{"compound": "ordered Hf₀.₅Ti₀.₅O₂", "space_group": "P4̄m2, no. 115", "method": "MACE-MPA-0 (machine-learned potential)", "volume per atom [Å³/atom]": 10.7}
{"compound": "SbTe4", "space_group": "P4/mcc", "system": "-2.25% biaxial strain in the (001) plane", "method": "DFT (PBE)", "volume per atom [Å³/atom]": 32.8}
{"compound": "MgSnAs₂", "space_group": "Ima2, no. 46", "method": "PET-OMat-S (machine-learned potential)", "remark": "doubtful: it relaxed to a cell whose proportions differ from the given one's by over 8%", "volume per atom [Å³/atom]": 23.3}
{"compound": "ScBiRu₂O₆", "space_group": "R3, no. 146", "method": "r2SCAN+rVV10", "volume per atom [Å³/atom]": 11.8}
{"compound": "PbZnSSe", "space_group": "Amm2, no. 38", "method": "DFT-LDA", "volume per atom [Å³/atom]": 21.8}
{"compound": "ScGa₃O₆", "space_group": "Cm, no. 8", "system": "+1.6% equibiaxial strain in (001)", "method": "PET-OMat-S (machine-learned potential)", "volume per atom [Å³/atom]": 11.8}
{"compound": "magnesium metastannate (MgSnO₃)", "space_group": "Pm3̄m, no. 221", "method": "DFT-LDA", "volume per atom [Å³/atom]": 12.5}
{"compound": "wurtzite magnesium telluride", "system": "P = 3 GPa", "method": "DFT (PBE)", "volume per atom [Å³/atom]": 32.0, "experimental value": "MgTe (P63mc) at ambient pressure: volume = 32.42 Å³/atom (diffraction)"}
{"compound": "HgCdSeTe", "space_group": "R3m", "method": "DFT (PBE)", "volume per atom [Å³/atom]": 26.6}
{"compound": "TlTaS₃", "space_group": "Pnma, no. 62", "method": "DFT (PBE)", "volume per atom [Å³/atom]": 24.5, "experimental value": "volume = 22.97 Å³/atom (diffraction)"}
{"compound": "ordered Mg₀.₇₅Cd₀.₂₅F₂", "space_group": "Pmmm, no. 47", "method": "DFT (PBEsol)", "volume per atom [Å³/atom]": 12.1}
{"compound": "AlBNP", "space_group": "P6̄m2, no. 187", "method": "rev-vdW-DF2", "volume per atom [Å³/atom]": 13.0}
{"compound": "ordered Ga₀.₇₅Al₀.₂₅As", "space_group": "P3m1, no. 156", "system": "-1.5% uniaxial strain parallel to [0001]", "method": "DFT (PBE)", "volume per atom [Å³/atom]": 23.5}
{"compound": "anti-CdCl2-type cesium oxide", "space_group": "R3̄m, no. 166", "system": "+2.4% equibiaxial strain in (0001)", "method": "PET-MAD-S 1.6 (machine-learned potential)", "remark": "doubtful: it relaxed to a cell whose proportions differ from the given one's by over 8%", "volume per atom [Å³/atom]": 33.4, "experimental value": "unstrained Cs2O (R-3m): volume = 33.10 Å³/atom (diffraction)"}
{"compound": "Sc₃B₅N₈", "space_group": "C2, no. 5", "method": "DFT (PBE)", "volume per atom [Å³/atom]": 10.3}
{"compound": "NaLiCl2", "space_group": "P4/mmm", "method": "PET-MAD-S 1.6 (machine-learned potential)", "volume per atom [Å³/atom]": 19.6}